Calculations on the (100) Au3CuSn4 surface in C2/m (film thickness 5.5 Å) with PET-OMAD-S (machine-learned potential) yield a surface energy of 1.0 J/m².
Calculations on the (010) CuAuTe surface in Cmcm (film thickness 4.4 Å) with DFT (LDA) yield a work function of 4.1 eV.
Calculations on CaMg4O5 in R-3m with DFT (PBE) (remark: doubtful: it includes the strain energy of another functional's geometry) yield a formation energy of -2.7 eV per atom.
Calculations on the (11-20) Al2AsSb surface in R3m (film thickness 4.2 Å) with PBE0@PBE yield an electron affinity of 3.1 eV.
Calculations on the (010) surface of NiCu5 in C2/m (3.8 Å film) with PET-OMat-S (machine-learned potential) yield a surface energy of 1.8 J/m².
Calculations on a substitutional arsenic impurity at the silicon site (As_Si) (site 1 of 5) in Si5C in C2/m (1 of 20 replaced) with PET-OMAD-S (machine-learned potential) yield a substitution energy of 0.3 eV.
With DFT (LDA), we obtain for Cu2InGaO4 in P-3m1 (remark: doubtful: it includes the strain energy of another functional's geometry) a formation energy of -1.4 eV per atom.
With SevenNet-l3i5 (machine-learned potential), we obtain for Zn3CdO4 in Pm-3m a bulk modulus of 160 GPa.
Calculations on CaCo2P2 in I4/mmm with DFT (PBEsol) yield a density of states within about 0.2 eV of the Fermi level of 0.572 states/eV per atom, a spin polarisation near the Fermi level of 27.52 % and a largest spin moment on one atom of 0.516 μB. In experiments on it, the ordered moment is 0.32 μB (collapsed tetragonal, powder, for Co, neutron diffraction).
Calculations on GaAl3PSbAs2 in Amm2 with DFT (PBE) (remark: doubtful) yield an electron effective mass of 0.12 electron masses.
With DFT (r2SCAN), we obtain for a substitutional chlorine impurity at the sulfur site (Cl_S) (site 2 of 4) in CdS (cadmium sulfide) in P6_3mc (1 of 24 replaced) (remark: doubtful: it includes the strain energy of another functional's geometry) a substitution energy of 0.7 eV.
Calculations on Sb2Te3 (antimony telluride) in R-3m with PBE+D3(BJ) yield a volume of 31 Å³ per atom. As measured, it has a volume of 31.24 Å³/atom (diffraction).
With DFT (PBEsol), we obtain for the (010) RuAs4 surface in P2_1/c (film thickness 10.2 Å) an ionization energy of 4.8 eV.
With PET-OMat-S (machine-learned potential), we obtain for MgSnCTe in R3m a formation energy of 0.3 eV per atom.
With hybrid DFT (HSE06), we obtain for the (001) surface of NiNbO4 in P2/c (5.0 Å film) a calculated band gap of 2.1 eV.
With DFT (PBEsol), we obtain for the (010) RuIrGe2 surface in Pmn2_1 (film thickness 11.8 Å) a mean distance to the nearest neighbour of 2.477 Å, a distance between the film's outermost nuclei of 10.84 Å and a shortest distance between two atoms of 2.447 Å.
With DFT (LDA), we obtain for the (010) surface of NiAuSn8 in C222 (22.8 Å film) (remark: doubtful) a density of states within about 0.2 eV of the Fermi level of 0.448 states/eV per atom.
Calculations on AgTe2Se in I4/mmm with MACE-MPA-0 (machine-learned potential) yield a formation energy of 0.0 eV per atom.
Calculations on TiPtS4 in P-3m1 with rev-vdW-DF2 yield a density of states within about 0.4 eV of the Fermi level of 0.227 states/eV per atom.
Calculations on a sheet of WSSe in R3m (4 layers) with DFT (r2SCAN) (remark: doubtful) yield a work function of 3.3 eV.
With DFT (r2SCAN), we obtain for a substitutional germanium impurity at the aluminum site (Ge_Al) in Ga3AlAs3Sb in Pm (1 of 4 replaced) (remark: doubtful) a substitution energy of 1.6 eV.
Calculations on Cu2InGaSe4 in I-4 with RPBE yield a calculated gap between filled and empty levels of 0.000 eV.
With DFT (PBE), we obtain for a neutral Cu-on-Ga antisite in Cu2AlGaO4 in P-3m1 (32-atom cell, from the pure elements) a formation energy of 3.3 eV.
With DFT (PBEsol), we obtain for the neutral tin self-interstitial (Sn_i) in Sn2SiGe3 in P3m1 (24-atom supercell, referenced to the pure elements) a formation energy of 2.3 eV.